Simulation summary

Formula & Space group & System & expt. & Theory & Remark & Result \\
\hline
Hg2SSe & R-3m & - & - & SevenNet-0 (machine-learned potential) & - & lowest zone-center optical phonon frequency (negative if imaginary) -133.6 1/cm \\
wurtzite AlSb & P63mc & - & - & DFT-LDA & - & elastic stiffness constant C$_{33}$ 116.7 GPa; elastic stiffness constant C$_{44}$ 23.95 GPa \\
zinc-blende CdTe & F-43m & +0.5% uniaxial strain along [001] & unstrained CdTe (F-43m): highest zone-centre phonon = 141 cm⁻¹ (Raman scattering) & DFT (PBE) & without LO-TO splitting & highest Γ-point phonon frequency 145 1/cm \\
Zr$_{3}$C & P6$_{3}$22 & at the lattice parameters of Zr$_{3}$O & - & RPBE & - & density of states N(E) averaged over approximately E$_{F}$ ± 0.2 eV 0.963 states/eV per atom \\
ordered Sb$_{2}$S$_{1.5}$Se$_{1.5}$ & Pm & - & - & PET-OMAD-S+D3(BJ) (machine-learned potential) & - & lowest zone-center optical phonon frequency (negative if imaginary) 32.28 1/cm \\
Ga$_{6}$PN$_{5}$ & P31m & - & - & r2SCAN meta-GGA & - & calculated minimum direct energy gap 1.768 eV \\
orthorhombic PbCl$_{2}$ & - & - & volume = 25.91 Å³/atom (diffraction) & SevenNet-0 (machine-learned potential) & - & atomic volume 28 Å³/atom \\
ordered In$_{0.5}$Ga$_{0.5}$P$_{0.5}$As$_{0.5}$ & P3m1 & (0001) plane strained biaxially by -1.2% & - & PET-OMAD-S (machine-learned potential) & - & atomic volume 24 Å³/atom \\
Nb$_{5}$TaN$_{6}$ & P$\bar{6}$2m & (0001) plane strained biaxially by -0.8% & - & DFT (PBEsol) & - & lattice parameter a 5.077 Å; c 5.539 Å; theoretical density 9.797 g cm⁻³; average nearest-neighbor distance 2.180 Å; shortest bond length from Ta to its first coordination sphere 2.175 Å; first-shell Ta bond distance (max.) 2.175 Å \\
GaAg & Pm$\bar{3}$m & at the lattice parameters of IrGa & - & r2SCAN meta-GGA & - & density of states N(E) averaged over approximately E$_{F}$ ± 0.2 eV 0.308 states/eV per atom; mean carrier speed at the Fermi energy 10.52 10⁵ m/s \\
SiO$_{2}$ & C2 & (001) plane strained biaxially by +2% & unstrained SiO2 (P3221): volume = 12.57 Å³/atom (diffraction) & non-SCC DFTB (tight binding) & - & atomic volume 17 Å³/atom \\
TiSrO$_{3}$ & P4mm & (001) plane strained biaxially by +0.8% & - & DFT (PBE) & doubtful & orientationally averaged effective hole mass (harmonic average) 1.214 m_0 \\
defect chalcopyrite Ga$_{2}$CdTe$_{4}$ & - & - & volume = 31.32 Å³/atom (diffraction) & DFT (PBE) & - & atomic volume 34 Å³/atom \\
ferroelectric LiTaO3 & R3c & -2.4% biaxial strain in the (11-20) plane & - & DFT (PBEsol) & doubtful & orientationally averaged effective hole mass (harmonic average) 2.132 m_0 \\
anatase HfO$_{2}$ & - & - & HfO2 (P21/c): shear modulus = 109.2 GPa (powder, sonic resonance at room temperature); HfO2 (monoclinic, P21/c): Young's modulus = 246 GPa (ceramic, 298 K) & PET-OMAD-S (machine-learned potential) & - & arithmetic mean of the Voigt and Reuss shear moduli 28.38 GPa; VRH Young's modulus 81.10 GPa; elastic stiffness constant C$_{11}$ 360.2 GPa; elastic stiffness constant C$_{12}$ 105.6 GPa; elastic stiffness constant C$_{13}$ 143.4 GPa; elastic stiffness constant C$_{33}$ 227.4 GPa \\
Nb$_{2}$CP MAX phase & - & - & - & r2SCAN meta-GGA & - & atomic volume 14 Å³/atom \\
TiS$_{2}$ & P$\bar{3}$m1 & at the lattice parameters of SnS$_{2}$ & unstrained TiS2 (1T, P-3m1): band gap = 0.17 eV & HSE06 hybrid DFT & - & calculated energy gap 1.0 eV \\
PtSnS$_{2}$Se$_{2}$ & Pm & +2.4% [010] uniaxial strain & - & PBE+D3(BJ) & - & first-shell S bond distance (max.) 2.625 Å; avg. transverse strain ε$_{T}$ -1.163 % \\
Ta3VO10 & Pm & - & - & AM05 & - & orientationally averaged effective hole mass (harmonic average) 3.056 m_0 \\
ScMgKN$_{2}$ & P$\bar{4}$m2 & +2.4% [001] uniaxial strain & - & PBE0+D3(BJ)-ATM & - & calculated minimum direct energy gap 4.095 eV \\
ScInCs$_{2}$BrCl$_{5}$ & I4mm & - & - & DFT (PBE) & - & calculated energy gap 2.7 eV \\
KB$_{2}$C$_{6}$ & Amm2 & - & - & PW91 & - & density of states N(E) averaged over approximately E$_{F}$ ± 0.2 eV 0.229 states/eV per atom \\
GeNb$_{3}$C$_{3}$Sn & Pm & - & - & PET-MAD-S 1.6 (machine-learned potential) & - & arithmetic mean of the Voigt and Reuss shear moduli 29.66 GPa; VRH Young's modulus 81.18 GPa \\
GeSi2O6 & C222 & +0.5% uniaxial strain along [100] & - & HSE06@PBE & - & calculated minimum direct energy gap 6.746 eV \\